Q: What does DFT (LDA) give for C8H8Sb2Se2 (C2/c) (at 3 GPa)?
A: The DOS within ~0.4 eV of E$_F$ is 0.177 states/eV per atom.

Q: What does hybrid DFT (HSE06) give for CaMn$_2$O$_5$ (No. 59) (+3% strain applied along the [001] axis)?
A: The magnetic moment is 0.0 μB/atom.

Task: estimate the PET-OMat-S (machine-learned potential) result for Ag$_{12}$In$_3$Sn (No. 123).
Answer: average volume per atom 19 A^3/atom

Task: estimate the DFT (r2SCAN) result for ZnInGeAs$_3$ (No. 8) ((001)-plane biaxial strain: -3%).
Answer: maximum first-shell In–neighbour separation r$_{max}$ 2.651 Å and perpendicular strain ε$_⊥$ along the (001) normal 2.404 %

Task: estimate the HSE06+D3(BJ) result for AsFCl2 (Cm) (at 2 GPa).
Answer: calculated bandgap energy 4.2 eV

Task: estimate the DFT-PBEsol result for CoAuSn6 (R-3).
Answer: lowest optical phonon frequency at Γ (imaginary shown as negative) 30.88 cm^-1

Q: What does BEEF-vdW give for CoRu5Sn6 (C2/m) (remark: doubtful)?
A: The average volume per atom is 20 A^3/atom.

Task: estimate the PET-OMat-S (machine-learned potential) result for TaHf$_7$N$_4$ (No. 156).
Answer: average volume per atom 15 A^3/atom

Q: What does DFT-PBEsol give for Zr$_5$Sn$_4$ (No. 193)?
A: The average volume per atom is 22 A^3/atom.

Task: estimate the DFT-PBEsol result for TiFe$_4$Ir (No. 216) (-2.4% strain applied along the [001] axis).
Answer: average volume per atom 12 A^3/atom

Q: What does CAM-B3LYP give for KBaBi (No. 216)?
A: The calculated bandgap energy is 3.5 eV.

Task: estimate the AK13 result for NaGaCr2O8 (C2/m) (remark: doubtful).
Answer: hole conductivity effective mass (directional harmonic mean) 2.662 m₀

Q: What does PBEsol+DMFT give for Hf$_4$Zr$_2$FeAs$_2$ (No. 38) (under uniaxial strain of -3% in the [010] direction, other dimensions fixed)?
A: The maximum PM-phase persistent d-shell moment is 0.286 μ_B, the largest equal-time local magnetic moment of any d shell is 1.758 μ_B and the mass enhancement m*/m is 1.088.

Task: estimate the DFT (r2SCAN) result for half-Heusler HfNiSn (No. 216).
Answer: G$_{Hill}$ 86.52 GPa, aggregate Young's modulus Y (VRH) 215.0 GPa, single-crystal elastic constant C11 266.0 GPa, single-crystal elastic constant C12 75.72 GPa and single-crystal elastic constant C44 81.21 GPa
In experiments on it, the shear modulus is 65.9 GPa (half-Heusler, isotropic polycrystal, printed as c44, RUS) and the Young's modulus is 161.1 GPa (half-Heusler, polycrystal, hot-pressed, RUS).

Task: estimate the PET-OMAD-S (machine-learned potential) result for MoZn (No. 139) ((100)-plane biaxial strain: +2%).
Answer: average volume per atom 15 A^3/atom

Q: What does CHGNet 0.3.0 (machine-learned potential) give for Mg$_2$Cd$_3$Se$_5$ (No. 119)?
A: The G$_{Hill}$ is 7.19 GPa, the aggregate Young's modulus Y (VRH) is 20.56 GPa, the single-crystal elastic constant C11 is 57.83 GPa, the single-crystal elastic constant C12 is 39.45 GPa, the single-crystal elastic constant C13 is 45.63 GPa and the single-crystal elastic constant C33 is 57.68 GPa.

Task: estimate the WC result for Ir$_2$Ni$_2$Ge$_3$Si (No. 6).
Answer: DOS within ~0.2 eV of E$_F$ 0.263 states/eV per atom

Task: estimate the vdW-DF3-opt1 result for TaIr (Pm-3m).
Answer: DOS within ~0.2 eV of E$_F$ 1.331 states/eV per atom and avg. Fermi velocity v$_F$ 4.849 10⁵ m/s

Q: What does PET-OMAD-S (machine-learned potential) give for V$_2$MoO$_8$ (No. 35) ((010)-plane biaxial strain: +2%)?
A: The strain energy is 4.857 meV atom⁻¹ and the mean in-plane stress (negative in compression) is 2.931 GPa.

Q: What does DFT-PBEsol give for CaZrSeO$_6$ (No. 149)?
A: The single-crystal elastic constant C33 is 111.4 GPa, the single-crystal elastic constant C44 is 39.54 GPa, the Voigt-Reuss-Hill Poisson ratio ν$_{VRH}$ is 0.302, the longitudinal sound speed in the polycrystalline material is 6.201 km/s, the transverse wave speed c$_T$ in a polycrystalline solid is 3.304 km/s and the Debye temperature Θ$_D$ from the average sound velocity is 469.2 K.

Task: estimate the HSE06+D3 result for α-nitrogen (N) (starting from the P213 structure) (remark: doubtful: two programs disagree under rev-vdW-DF2).
Answer: lattice constant a 5.546 Å
Experiment gives N (Pa-3) a = 5.67 Å (simple cubic, 21 K).

Q: What does DFT-PBEsol give for Pb$_5$SSe$_4$ (No. 12) ((001)-plane biaxial strain: +2%)?
A: The strain energy is 6.757 meV atom⁻¹ and the mean in-plane stress (negative in compression) is 1.913 GPa.

Task: estimate the DFT (r2SCAN) result for layered perovskite K$_2$SrTa$_2$O$_7$.
Answer: formation energy -3.0 eV/atom

Q: What does DFT (r2SCAN) give for Sc$_2$Al (No. 194) ((10$\bar{1}$0)-plane biaxial strain: -0.5%)?
A: The lattice parameter c is 6.137 Å, the density is 3.058 g/cm³, the avg. NN distance r$_{NN}$ is 2.902 Å, the minimum first-shell coordination distance d$_{min}$ of Al is 2.819 Å, the maximum first-shell Al–neighbour separation r$_{max}$ is 3.230 Å and the perpendicular strain ε$_⊥$ along the (10$\bar{1}$0) normal is 0.326 %.
When unstrained Sc2Al (Ni2In type, P63/mmc) is measured, a = 4.888, c = 6.166 Å (powder, X-ray diffraction).

Q: What does BEEF-vdW give for Sr$_4$AgCu$_3$ (No. 25) (-0.5% strain applied along the [100] axis)?
A: The DOS within ~0.2 eV of E$_F$ is 0.573 states/eV per atom.

Q: What does hybrid DFT (HSE06) give for CaH$_2$ (No. 225) ((001)-plane biaxial strain: -0.5%)?
A: The average volume per atom is 13 A^3/atom.
Measurements on unstrained CaH2 (Pnma) find a volume of 12.25 Å³/atom (150 K, diffraction).

Task: estimate the DFT (r2SCAN) result for YCo$_2$As$_2$ (No. 139).
Answer: DOS within ~0.2 eV of E$_F$ 0.328 states/eV per atom, spin polarization around the Fermi energy 1.55 %, maximum spin magnetic moment on a single atom 0.930 μ_B and element-resolved orbital moment for the most magnetic element 0.032 μ_B

Q: What does TM give for L12 PtNi3 (Pm-3m)?
A: The magnetic moment is 0.6 μB/atom.
In experiments on it, the saturation moment per atom is 0.415 μB (Cu3Au type, 0 K, ordered state).

Q: What does DFT (r2SCAN) give for Sc$_5$Ag$_4$Si (No. 123)?
A: The density is 5.817 g/cm³, the avg. NN distance r$_{NN}$ is 2.925 Å, the lattice constant a is 3.409 Å, the lattice parameter c is 16.81 Å and the mean Si-site bond distance (CN = 8) is 2.869 Å.

Q: What does hybrid DFT (HSE06) give for ZnSnSe (No. 156)?
A: The calculated bandgap energy is 0.0 eV.

Q: What does PET-OMAD-S (machine-learned potential) give for Sr$_3$LaAg$_4$ (No. 166)?
A: The average volume per atom is 28 A^3/atom.

Q: What does mBEEF give for Bi$_2$Te$_3$ (No. 164)?
A: The hole conductivity effective mass (directional harmonic mean) is 0.454 m₀.
In the lab, Bi2Te3 (R-3m) shows a hole mass of 0.21 m_e (300 K).